Computed values

Formula & Space group & System & Functional & Remark & Result & experiment \\
\hline
tetragonal Hf$_5$Ru$_4$Ni & P4/mmm & (110) slab, film thickness 9.0 Å & r2SCAN & - & near-Fermi-level density of states (DOS, window half-width ≈ 0.2 eV) 0.680 states/eV per atom & - \\
rhombohedral MnZn$_2$WO$_6$ & R3 & neutral fluorine interstitial, 40-atom simulation cell, with respect to the elemental phases & PBEsol & not the ground state & defect formation energy -1.48 eV & - \\
hexagonal MgPd$_3$Au$_3$ & P6$_3$/m & - & EAM (force field) & - & polycrystalline shear modulus in the Voigt-Reuss-Hill approximation 31.31 GPa; Hill-averaged Young's modulus 87.96 GPa; elastic tensor component C$_{11}$ 197.9 GPa; elastic tensor component C$_{12}$ 139.7 GPa; elastic tensor component C$_{13}$ 118.0 GPa; elastic tensor component C$_{33}$ 237.6 GPa & - \\
monoclinic Sr$_2$Pt$_2$AlGa$_3$Si$_2$ & C2 & - & PBEsol & - & heat of formation -0.71 eV/atom & - \\
tetragonal Ca$_2$CuFeO$_3$Se & P4/nmm & (100) slab, film thickness 3.8 Å & HSE06 & - & near-Fermi-level density of states (DOS, window half-width ≈ 0.2 eV) 0.163 states/eV per atom; spin polarization around the Fermi energy -76.45 %; highest spin moment of any atom 3.818 μB & - \\
monoclinic Ga$_2$Si$_2$O$_7$ & P2$_1$/c & (010) slab, film thickness 9.4 Å & HSEsol & - & calculated electronic band gap 4.43 eV & - \\
gahnite (ZnAl$_2$O$_4$) & - & - & r2SCAN & - & mean atomic volume 9.4 Å3/atom & volume 9.44 Å³/atom (diffraction) \\
monoclinic InAl$_2$Ga$_2$P$_3$As$_2$ & Cm & - & HSE06 & - & heat of formation -0.53 eV/atom & - \\
K2CdSnS4 & I-42m & (001) surface, 16.8 Å film & HSE06 & - & calculated min. direct gap 1.062 eV & - \\
hexagonal CdSnS$_2$ & P6$_3$mc & (11-20) slab, film thickness 6.0 Å & r2SCAN & - & electron affinity χ 3.25 eV & - \\
Rb2Pd3S4 & Fddd & (010) surface, 5.4 Å film & HSE06 & doubtful: it includes the strain energy of another functional's geometry & surface energy 0.74 J/m^2 & - \\
triclinic MgCd$_2$Sn$_3$O$_6$ & P1 & substitutional indium on the cadmium site (site 1 of 2), substitution level 1/4 & PET-OMat-S+D3(BJ) (machine-learned potential) & - & substitution energy E$_{sub}$ -0.27 eV & - \\